| Compound | Space group | Case | Functional | Volume [A^3/atom] | experiment |
|---|---|---|---|---|---|
| A15 Mo3Al | Pm-3n | - | DFT (PBE) | 15.3 | - |
| Na₂NbO₆Ta | Pmm2, orthorhombic | SL with (m, n) = (1, 1) | r2SCAN meta-GGA | 12.4 | - |
| N₂WZr | P6̄m2, hexagonal | - | PET-MAD-S 1.6 (machine-learned potential) | 12.7 | - |
| BrIP₂Ti₄ | P6̄m2, hexagonal | SL with (m, n) = (1, 1) | revTPSS | 17.4 | - |
| ZrSnS3Te | P21 | 4 + 4 superlattice | DFT (PBE) | 34.1 | - |
| CdAlGaS4 | I-4 | 1 + 1 superlattice | SevenNet-0 (machine-learned potential) | 23.5 | - |
| SSeSn₂ | P4/mmm, tetragonal | - | optB88-vdW | 26.4 | - |
| Ge2NbSiC2Sn2 | P3m1 | 2 + 2 superlattice | PET-MAD-S 1.6 (machine-learned potential) | 19.0 | - |
| CsCu₂RbS₄ | Amm2, orthorhombic | SL with (m, n) = (1, 1) | r2SCAN meta-GGA | 33.8 | - |
| tetragonal BaTiO3 | P4mm | - | revPBE | 13.7 | volume = 12.81 Å³/atom (298 K, diffraction) |
| CoFe₂Mn₂Ni | P4mm, tetragonal | SL with (m, n) = (2, 2) | PET-OMat-S (machine-learned potential) | 11.7 | - |
| Li | Fm-3m | - | DFT (PBE) | 20.2 | volume = 21.35 Å³/atom (diffraction) |
| hexagonal FeGeNi | - | - | DFT (PBE) | 12.3 | - |
| C₂Hf₃N₂Zr | Pm, monoclinic | - | DFT (PBEsol) | 11.9 | - |
| InMgNb₆ | P4̄m2, tetragonal | SL with (m, n) = (2, 2) | PET-MAD-S 1.6 (machine-learned potential) | 18.7 | - |
| rutile tungsten dioxide | - | - | DFT (PBE) | 11.3 | WO2 (P21/c): volume = 11.09 Å³/atom (diffraction) |
| Mo₆NbW | Pmmm, orthorhombic | SL with (m, n) = (1, 1) | r2SCAN meta-GGA | 16.0 | - |
| BiLiO₆Ti₂ | R3, rhombohedral | - | MACE-MPA-0 (machine-learned potential) | 11.8 | - |
| BaSrPt2As2 | P-3m1 | - | DFT (PBE) | 25.7 | - |
| GePbS₂Se₂Sn₂ | P4/mmm, tetragonal | SL with (m, n) = (3, 3) | DFT (PBE) | 26.2 | - |
| Cu₃SeTe | P4mm, tetragonal | SL with (m, n) = (1, 1) | DFT (PBEsol) | 17.2 | - |
| Cd₄SSe₂Te | P3m1, trigonal | SL with (m, n) = (2, 2) | DFT (PBEsol) | 28.8 | - |
| MoNbSi₄TiV | Pmm2, orthorhombic | SL with (m, n) = (1, 1) | DFT (PBEsol) | 14.4 | - |
| In2AlAs2Sb | P3m1 | - | r2SCAN meta-GGA | 28.8 | - |